DFT results

compound & symmetry & system & experiment & theory & remark & volume [Å³ per atom] \\
\hline
W5Mo3 & P2 & - & - & EAM (force field) & - & 16 \\
KAg$_2$PS$_4$ & I$\bar{4}$2m & +3% biaxial strain in the (100) plane & unstrained KAg2PS4 (I-42m): volume 22.56 Å³/atom (diffraction) & PET-MAD-S 1.6 (machine-learned potential) & - & 23 \\
titania & P3$_1$21 & +1.6% uniaxial strain along [1-100] & unstrained TiO2 (P42/mnm): volume 10.41 Å³/atom (diffraction) & Buckingham (force field) & doubtful & 21 \\
Cd6S2Se3Te & P3m1 & - & - & GGA-PBEsol & - & 28 \\
NaLiTaNbO$_6$ & R3 & - & - & revPBE & - & 12 \\
CaPbZrNbO$_6$ & P4mm & at 5 GPa & - & r²SCAN & - & 13 \\
Ta$_3$Ge$_4$Si$_2$ & C2 & - & - & GGA-PBEsol & - & 15 \\
Cu$_2$In$_5$ & I4/mmm & at 2 GPa & - & PET-OMat-S (machine-learned potential) & doubtful: it relaxed to a cell whose proportions differ from the given one's by over 8% & 21 \\
SnGeSi$_2$O$_8$ & P3 & at 6 GPa & - & MACE-MPA-0+D3(BJ) (machine-learned potential) & - & 16 \\
ordered Mg$_{0.5}$Zn$_{0.5}$O & P$\bar{6}$m2 & -0.8% uniaxial strain along [0001] & - & PET-OMAD-S (machine-learned potential) & - & 11 \\
BaPbHfZrO6 & Pmmm & -2% uniaxial strain along [010] & - & MACE-MPA-0+D3(BJ) (machine-learned potential) & - & 15 \\
GaAlB2N4 & P3m1 & at 4 GPa & - & rev-vdW-DF2 & - & 8 \\
Gd$_2$S$_2$Te & I4/mmm & at 2 GPa & - & SevenNet-0 (machine-learned potential) & - & 27 \\
spinel cadmium dichromium tetraoxide & - & - & volume 11.34 Å³/atom (diffraction) & MACE-MPA-0 (machine-learned potential) & - & 12 \\
Sc$_2$YGaN$_4$ & Pmmm & - & - & GGA-PBEsol & - & 12 \\
LiPd$_2$Cd & Fm$\bar{3}$m & - & - & GGA-PBEsol & - & 15 \\
ZrPdS$_4$ & P2/m & +2.4% biaxial strain in the (100) plane & - & rVV10 & - & 21 \\
HfTi3C2N2 & Pmm2 & -1.5% uniaxial strain along [010] & - & PET-OMAD-S (machine-learned potential) & - & 10 \\
Si$_3$As$_4$ & P31c & - & - & PET-MAD-S 1.6 (machine-learned potential) & - & 23 \\
Fe9Pt2Pd & P4/mmm & - & - & EAM (force field) & - & 12 \\
Li6HgO4 & P42/nmc & - & - & GGA-PBE & - & 10 \\
Ga$_3$PAs$_2$ & Cm & +1% uniaxial strain along [010] & - & GFN1-xTB (tight binding) & - & 24 \\
IrO2 & P42/mnm & +2% biaxial strain in the (110) plane & unstrained IrO2 (P42/mnm): volume 10.68 Å³/atom (diffraction) & r²SCAN & - & 11 \\
gamma titanium monoaluminide & - & +1.2% biaxial strain in the (100) plane & - & MEAM (force field) & - & 17 \\